DFT-PBEsol gives LaB6 [Pm-3m] an a-axis lattice constant of 4.131 Å, a crystallographic density Dx of 4.800 g/cm^3, a mean nearest-neighbour distance of 1.847 Å, a min. B–1NN distance of 1.649 Å and a maximum distance from B to its first-shell neighbors of 1.755 Å. In the lab, LaB6 (Pm-3m) shows a = 4.157 Å (CaB6 type, single crystal, 298 K, Al-flux grown, X-ray diffraction) and a density of 4.76 g/cm³ (cubic, 298 K).
DFT-PBE gives rhombohedral ordered Al0.5Ga1.5O3 [R3] an a-axis lattice constant of 4.996 Å, a c lattice constant of 13.49 Å, a crystallographic density Dx of 5.674 g/cm^3 and a mean nearest-neighbour distance of 1.925 Å.
PBE+D3(BJ) predicts that Bi2SbSe3 [P3m1] has an a-axis lattice constant of 4.179 Å, a c lattice constant of 22.54 Å, a crystallographic density Dx of 7.568 g/cm^3 and a mean nearest-neighbour distance of 2.909 Å.
DFT-PBEsol predicts that orthorhombic Al1 O3 Y1 [Imma] (+0.75% uniaxial strain along [001]) has an a-axis lattice constant of 5.186 Å, a b lattice parameter of 7.387 Å, a c lattice constant of 5.277 Å, a crystallographic density Dx of 5.385 g/cm^3, a mean nearest-neighbour distance of 1.959 Å and a min. Y–1NN distance of 2.228 Å. In the lab, unstrained Al1 O3 Y1 (perovskite, Pnma) shows a density of 5.35 g/cm³ (from unit-cell volume).
DFT-PBE predicts that orthorhombic Mn1 Ni4 Pd2 Pt1 [Pmmm] has an a-axis lattice constant of 3.646 Å, a b lattice parameter of 3.763 Å, a c lattice constant of 7.590 Å, a crystallographic density Dx of 11.12 g/cm^3 and a mean nearest-neighbour distance of 2.605 Å.
DFT-PBEsol gives cubic Mn1 Te2 [Pa-3] an a-axis lattice constant of 6.276 Å, a crystallographic density Dx of 8.333 g/cm^3 and a mean nearest-neighbour distance of 2.587 Å.
DFT-PBEsol predicts that monoclinic Al2 As1 Ga2 P3 [Pm] (at 1.5 GPa) has an a-axis lattice constant of 6.359 Å, a b lattice parameter of 3.862 Å, a c lattice constant of 6.684 Å, a crystallographic density Dx of 3.655 g/cm^3, a mean nearest-neighbour distance of 2.358 Å and a min. Ga–1NN distance of 2.350 Å.
DFT-PBE predicts that Ta3WC2N2 [Cm] (-1.2% biaxial strain in the (100) plane) has an a-axis lattice constant of 12.62 Å, a b lattice parameter of 2.935 Å, a c lattice constant of 5.087 Å, a crystallographic density Dx of 14.98 g/cm^3, a mean nearest-neighbour distance of 2.207 Å and a min. C–1NN distance of 2.190 Å.
PBE+U gives Mn3CoP4O16 [Pm] an a-axis lattice constant of 4.884 Å, a b lattice parameter of 6.011 Å, a c lattice constant of 9.804 Å and an angle between the a and c axes of the conventional cell of 90.20 deg.
rev-vdW-DF2 predicts that trigonal Ga2 Ge2 Te5 [P-3m1] has an a-axis lattice constant of 4.131 Å, a c lattice constant of 16.51 Å, a crystallographic density Dx of 6.280 g/cm^3, a mean nearest-neighbour distance of 2.843 Å, a min. Ge–1NN distance of 2.903 Å and a maximum distance from Ge to its first-shell neighbors of 2.975 Å.
DFT-r2SCAN gives cubic Al2 Y1 [Fd-3m] (at 0.5 GPa) an a-axis lattice constant of 7.835 Å, a crystallographic density Dx of 3.946 g/cm^3, a mean nearest-neighbour distance of 2.930 Å, a min. Y–1NN distance of 3.248 Å, a maximum distance from Y to its first-shell neighbors of 3.393 Å and a relative volume change of -0.573 %. Measurements on Al2 Y1 (Fd-3m) at ambient pressure find a = 7.863 Å (powder XRD) and a density of 3.933 g/cm³ (X-ray density).
DFT-PBEsol predicts that monoclinic Be1 Hg1 Te4 Zn2 [Pm] (+3% biaxial strain in the (001) plane) has an a-axis lattice constant of 7.258 Å, a b lattice parameter of 4.396 Å, a c lattice constant of 7.257 Å, a crystallographic density Dx of 6.102 g/cm^3, a mean nearest-neighbour distance of 2.585 Å and a min. Hg–1NN distance of 2.784 Å.
DFT-PBEsol gives rock-salt CaSe an a-axis lattice constant of 5.876 Å, a crystallographic density Dx of 3.897 g/cm^3 and a mean nearest-neighbour distance of 2.938 Å. Measurements on it find a = 5.927 Å and a density of 3.8 g/cm³.
DFT-PBEsol gives trirutile-type MgTa2O6 (+2.4% uniaxial strain along [001]) an a-axis lattice constant of 4.695 Å, a c lattice constant of 9.401 Å, a crystallographic density Dx of 7.727 g/cm^3, a mean nearest-neighbour distance of 1.997 Å, a min. Ta–1NN distance of 1.983 Å and a maximum distance from Ta to its first-shell neighbors of 2.009 Å. When unstrained MgTa2O6 (tri-rutile, P42/mnm) is measured, a = 4.719, c = 9.2 Å (powder, diffraction).
DFT-PBEsol gives monoclinic Al1 As2 In5 P4 [Cm] an a-axis lattice constant of 7.189 Å, a b lattice parameter of 12.47 Å, a c lattice constant of 7.191 Å, a crystallographic density Dx of 4.780 g/cm^3, a mean nearest-neighbour distance of 2.484 Å and an angle between the a and c axes of the conventional cell of 109.5 deg.
DFT-PBE predicts that tetragonal Nd2 O2 Sb1 [I4/mmm] has an a-axis lattice constant of 3.966 Å, a c lattice constant of 13.71 Å, a crystallographic density Dx of 6.811 g/cm^3, a mean nearest-neighbour distance of 2.565 Å, a min. Nd–1NN distance of 2.307 Å and a maximum distance from Nd to its first-shell neighbors of 2.307 Å. In the lab, Nd2 O2 Sb1 (I4/mmm) shows a = 3.965 Å (single crystal, 293 K, single-crystal X-ray diffraction).
DFT-PBE predicts that anti-Ruddlesden-Popper Sr4P2O [I4/mmm] (+3% biaxial strain in the (001) plane) has an a-axis lattice constant of 4.969 Å, a c lattice constant of 15.79 Å, a crystallographic density Dx of 3.648 g/cm^3, a mean nearest-neighbour distance of 2.717 Å, a min. P–1NN distance of 3.008 Å and a maximum distance from P to its first-shell neighbors of 3.575 Å. When unstrained Sr4P2O (I4/mmm) is measured, a = 4.794 Å.
rev-vdW-DF2 gives trigonal Ga1 Ge2 Sb1 Te5 [P3m1] (-0.5% biaxial strain in the (0001) plane) an a-axis lattice constant of 4.174 Å, a c lattice constant of 16.81 Å, a crystallographic density Dx of 6.382 g/cm^3, a mean nearest-neighbour distance of 2.921 Å, a min. Ga–1NN distance of 2.779 Å and a maximum distance from Ga to its first-shell neighbors of 3.089 Å.
DFT-PBE gives monoclinic B2 Co1 Ni3 [C2] (-3.6% biaxial strain in the (100) plane) an a-axis lattice constant of 6.802 Å, a b lattice parameter of 4.793 Å, a c lattice constant of 6.297 Å, a crystallographic density Dx of 8.404 g/cm^3, a mean nearest-neighbour distance of 2.049 Å and a min. B–1NN distance of 2.038 Å.
DFT-PBE predicts that trigonal Ge1 Mg1 N2 [P3m1] has an a-axis lattice constant of 3.244 Å, a c lattice constant of 5.411 Å, a crystallographic density Dx of 4.207 g/cm^3 and a mean nearest-neighbour distance of 1.893 Å. Measurements on Ge1 Mg1 N2 (Pna21) find a density of 4.41 g/cm³ (X-ray density, X-ray powder diffraction).
PBE+U predicts that orthorhombic Fe1 K1 Li2 O3 [Cmcm] has an a-axis lattice constant of 8.772 Å, a b lattice parameter of 6.542 Å and a c lattice constant of 6.109 Å.
DFT-PBE gives monoclinic Al9 Fe3 Sm1 [C2/m] an a-axis lattice constant of 5.057 Å, a b lattice parameter of 12.59 Å, a c lattice constant of 6.696 Å and an angle between the a and c axes of the conventional cell of 111.3 deg.
DFT-PBE predicts that a two-dimensional crystal of Se1 Te1 W1 has an a-axis lattice constant of 3.437 Å, a mean nearest-neighbour distance of 2.619 Å, an out-of-plane distance between the outermost atoms of 3.496 Å, a min. W–1NN distance of 2.564 Å and a maximum distance from W to its first-shell neighbors of 2.729 Å.
DFT-PBEsol gives HfGeW2O10 [Pmm2] an a-axis lattice constant of 3.734 Å, a b lattice parameter of 7.373 Å, a c lattice constant of 6.372 Å, a crystallographic density Dx of 7.371 g/cm^3, a mean nearest-neighbour distance of 1.850 Å and a min. Ge–1NN distance of 1.783 Å.
DFT-PBEsol predicts that monoclinic ordered NiSi0.25Ge0.75 [Pm] (+2% biaxial strain in the (100) plane) has an a-axis lattice constant of 5.185 Å, a b lattice parameter of 3.467 Å, a c lattice constant of 5.814 Å, a crystallographic density Dx of 7.640 g/cm^3, a mean nearest-neighbour distance of 2.317 Å and a min. Ge–1NN distance of 2.328 Å.
DFT-PBEsol gives tetragonal Te8 W1 Zr1 [P422] (+2% biaxial strain in the (110) plane) an a-axis lattice constant of 6.516 Å, a c lattice constant of 7.019 Å, a crystallographic density Dx of 7.224 g/cm^3, a mean nearest-neighbour distance of 2.848 Å, a min. Zr–1NN distance of 2.959 Å and a maximum distance from Zr to its first-shell neighbors of 2.965 Å.
PBE+U gives monoclinic Co1 F4 In1 [P21/c] an a-axis lattice constant of 7.862 Å, a b lattice parameter of 5.660 Å, a c lattice constant of 7.840 Å and an angle between the a and c axes of the conventional cell of 100.6 deg.
DFT-PBEsol predicts that tetragonal Ca2 Fe1 Mo1 Si2 [P-4m2] has an a-axis lattice constant of 3.927 Å, a c lattice constant of 7.594 Å, a crystallographic density Dx of 4.085 g/cm^3, a mean nearest-neighbour distance of 2.643 Å, a min. Ca–1NN distance of 2.967 Å and a maximum distance from Ca to its first-shell neighbors of 3.228 Å.
DFT-PBE predicts that monoclinic Cr1 Cs1 P2 Se7 [C2] (at 2 GPa) has an a-axis lattice constant of 9.098 Å, a b lattice parameter of 9.953 Å, a c lattice constant of 6.791 Å, a crystallographic density Dx of 4.363 g/cm^3, a mean nearest-neighbour distance of 2.358 Å and a min. P–1NN distance of 2.193 Å.
DFT-PBE predicts that trigonal Cd2 Hg1 S3 [P3m1] (-1% biaxial strain in the (0001) plane) has an a-axis lattice constant of 4.171 Å, a c lattice constant of 10.39 Å, a crystallographic density Dx of 5.534 g/cm^3, a mean nearest-neighbour distance of 2.565 Å, a min. Cd–1NN distance of 2.560 Å and a maximum distance from Cd to its first-shell neighbors of 2.569 Å.
DFT-r2SCAN predicts that LaScB2O6 [R-3] (+0.75% uniaxial strain along [11-20]) has an a-axis lattice constant of 4.983 Å, a c lattice constant of 16.46 Å, a crystallographic density Dx of 4.221 g/cm^3, a mean nearest-neighbour distance of 1.561 Å, a min. Sc–1NN distance of 2.109 Å and a maximum distance from Sc to its first-shell neighbors of 2.119 Å.
DFT-r2SCAN predicts that hexagonal Co6 Ta1 V1 [P-6m2] has an a-axis lattice constant of 5.038 Å, a c lattice constant of 4.052 Å, a crystallographic density Dx of 10.92 g/cm^3 and a mean nearest-neighbour distance of 2.444 Å.